Calculated properties

MACE-MPA-0 (machine-learned potential) predicts that InGaSb2 (Cm) (Cm order with 54% unlike pairs) has a B0 of 45 GPa. DFT (PBEsol) predicts that zinc-blende SiSn has a B0 of 62 GPa. SevenNet-l3i5 (machine-learned potential) gives face-centered cubic silver a B0 of 93 GPa. In experiments on Ag (Fm-3m), the bulk modulus is 101 GPa (fcc, 298 K). WC predicts that B2 YZn has a B0 of 68 GPa. Experiment gives it a bulk modulus of 64.2 GPa (single crystal, from single-crystal elastic constants). DFT (PBE) predicts that Sn2SiGeO8 (Immm, No. 71) has a B0 of 203 GPa. DFT (PBE) gives Hg4S2SeTe (P3m1, No. 156) a B0 of 42 GPa. vdW-DF-C09 predicts that Pb2BiTaO6 (Pmna, No. 53) has a B0 of 122 GPa. PET-MAD-S 1.6 (machine-learned potential) predicts that PbSi5C6 (P3m1, No. 156) has a B0 of 185 GPa. DFT (PBEsol) gives Mg (Fm-3m) a B0 of 37 GPa. In experiments on Mg (hcp, P63/mmc), the bulk modulus is 36 GPa. PET-MAD-S 1.6 (machine-learned potential) gives GaAlPSb (Cm, No. 8) a B0 of 64 GPa. PBE+D3(BJ) predicts that zinc metastannate (ZnSnO3) (R32, No. 155) has a B0 of 151 GPa. GFN1-xTB (tight binding) gives Ga3AlAs3Sb (Pmm2, No. 25) a B0 of 59 GPa. MACE-MPA-0 (machine-learned potential) predicts that MgCd3O4 (P3m1) has a B0 of 91 GPa. PET-OMat-S (machine-learned potential) predicts that Sn2GeSi (P-4m2, No. 115) has a B0 of 48 GPa. PET-OMat-S (machine-learned potential) predicts that HfMoN2 (P3m1, No. 156) has a B0 of 272 GPa. PET-OMat-S (machine-learned potential) gives Ru3PtPdNi (Pmm2, No. 25) a B0 of 244 GPa. PET-OMat-S (machine-learned potential) gives Co6Cu (P-3m1) a B0 of 165 GPa. EAM (force field) predicts that FeCoPdNi (Pmmm) has a B0 of 155 GPa. DFT (PBEsol) gives K3Ta2NbO9 (P4/mmm, No. 123) a B0 of 199 GPa. RPBE predicts that CdHgTe2 (P-4m2) has a B0 of 27 GPa. DFT (PBEsol) predicts that niobium phosphide (NbP) (I4_1md, No. 109) has a B0 of 203 GPa. Experiment gives it a bulk modulus of 207 GPa (synchrotron XRD in a diamond anvil cell). MACE-MPA-0 (machine-learned potential) predicts that SrPbSn2O6 (P4/mmm, No. 123) has a B0 of 141 GPa. SevenNet-l3i5 (machine-learned potential) gives PdNiCu2Sn4 (P-3m1, No. 164) a B0 of 85 GPa. PET-MAD-S 1.6 (machine-learned potential) predicts that InGaTe2 (P4/mmm, No. 123) has a B0 of 43 GPa.